Computed values

With rVV10, we obtain for MnO4Pt (P-1, #2) an average volume per atom of 11.4 Å^3/atom.
Calculations on ordered TiPtNiIn0.5Al0.5 (P-4m2, #115) (-1% [001] uniaxial strain) with r2SCAN+rVV10 yield an average volume per atom of 14.5 Å^3/atom.
With r2SCAN, we obtain for B2CaO6Sn (R-3c, #167) an average volume per atom of 11.1 Å^3/atom. In experiments on B2CaO6Sn (R-3), the volume is 10.96 Å³/atom (diffraction).
With r2SCAN, we obtain for cubic HfO7V2 (Pa-3, #205) an average volume per atom of 17.5 Å^3/atom. Experiment gives it a volume of 16.77 Å³/atom (diffraction).
With PET-MAD-S 1.6 (machine-learned potential), we obtain for InPtTi6 (Pm-3, #200) an average volume per atom of 16.8 Å^3/atom.
Calculations on ZrNi2Zn3 (P6/mmm) with r2SCAN+rVV10 yield an average volume per atom of 13.8 Å^3/atom.
With PBEsol, we obtain for TaNbRu2 (Imma) an average volume per atom of 15.5 Å^3/atom.
Calculations on ordered Zn0.5Cd0.5SnP1.5As0.5 (P1, #1) ((001) biaxial strain, ε = +1%) with r2SCAN yield an average volume per atom of 24.9 Å^3/atom.
With PBEsol+D3, we obtain for Li2O (Fm-3m, #225) (+0.8% [110] uniaxial strain) an average volume per atom of 7.9 Å^3/atom. As measured, unstrained Li2O (Fm-3m) has a volume of 8.18 Å³/atom (diffraction).
With r2SCAN, we obtain for Ba3Bi2FeO9 (P-3m1, #164) an average volume per atom of 14.9 Å^3/atom.
Calculations on TiTa2Nb2 (C2/m) with LDA yield an average volume per atom of 16.9 Å^3/atom.
Calculations on MnP-type AsCo with LDA yield an average volume per atom of 12.6 Å^3/atom. Measurements on it find a volume of 13.52 Å³/atom (diffraction).
With LDA, we obtain for SZr2 (P6_3/mmc, #194) an average volume per atom of 19.2 Å^3/atom.
Calculations on ordered Cd0.75Zn0.25S0.5Te0.5 (P3m1, #156) with Stillinger-Weber (force field) yield an average volume per atom of 27.8 Å^3/atom.
Calculations on MgSb2Sn2 (Cmc2_1, #36) with PBEsol yield an average volume per atom of 27.5 Å^3/atom.
With PBEsol, we obtain for ordered Mg0.5Cd0.5Cl (C2/m, #12) (remark: doubtful: it relaxed to a cell whose proportions differ from the given one's by over 8%) an average volume per atom of 26.3 Å^3/atom.
Calculations on Nb5Zn (P-62m, #189) with r2SCAN+SOC yield an average volume per atom of 17.8 Å^3/atom.
Calculations on HgS (C2, #5) with SCAN+rVV10 yield an average volume per atom of 24.5 Å^3/atom. Experimentally, HgS (F-43m) has a volume of 25.05 Å³/atom (diffraction).
With r2SCAN, we obtain for TiGeN2O (Cc) an average volume per atom of 15.4 Å^3/atom.
With LDA, we obtain for C54 Ge2Ti (Fddd, #70) an average volume per atom of 15.1 Å^3/atom. In experiments on it, the volume is 15.97 Å³/atom (diffraction).
Calculations on ordered BeHgS0.5Te1.5 (Pmm2, #25) ((001) biaxial strain, ε = -1%) with PET-OMAD-S+D3(BJ) (machine-learned potential) yield an average volume per atom of 24.4 Å^3/atom.
Calculations on Cs2CaMgP2 (P-4m2) with PBEsol yield an average volume per atom of 30.6 Å^3/atom.
With HSE06, we obtain for As2GeZn (R3m, #160) an average volume per atom of 23.0 Å^3/atom. Experiment gives As2GeZn (I-42d) a volume of 22.40 Å³/atom (diffraction).
Calculations on CsF6InZr (C2, #5) with optB88-vdW (remark: doubtful: it relaxed to a cell whose proportions differ from the given one's by over 8%) yield an average volume per atom of 22.9 Å^3/atom.
With LDA, we obtain for stibnite S3Sb2 (Pnma, #62) (+2% [001] uniaxial strain) an average volume per atom of 23.2 Å^3/atom. In experiments on unstrained S3Sb2 (Pnma), the volume is 24.25 Å³/atom (173 K, diffraction).
Calculations on O4SrY2 (Fd-3m, #227) with r2SCAN yield an average volume per atom of 16.7 Å^3/atom. Experimentally, O4SrY2 (Pnma) has a volume of 14.58 Å³/atom (diffraction).
Calculations on B2HfRe (Amm2, #38) with PBEsol yield an average volume per atom of 10.9 Å^3/atom.
With HSE06, we obtain for BiBr6Cs2Li (Fm-3m, #225) an average volume per atom of 35.6 Å^3/atom.
With PET-OMat-S (machine-learned potential), we obtain for Ag2Cu6IrPt (Pm, #6) an average volume per atom of 13.8 Å^3/atom.
Calculations on Hf2InO (R3m, #160) with LDA yield an average volume per atom of 15.9 Å^3/atom.
Calculations on InGaTe3 (P21/m) with MACE-MPA-0+D3(BJ) (machine-learned potential) yield an average volume per atom of 32.6 Å^3/atom.
Calculations on LaInS3 (Pnma) with LDA yield an average volume per atom of 22.4 Å^3/atom.